When Ni$_2$MnAl (space group Fm$\bar{3}$m) is calculated with r2SCAN+rVV10, the formation energy is -0.50 eV per atom. Experimentally, Ni2MnAl (alloy, Pm-3m) has a formation enthalpy of -128 kJ/mol (high-temperature direct reaction calorimetry).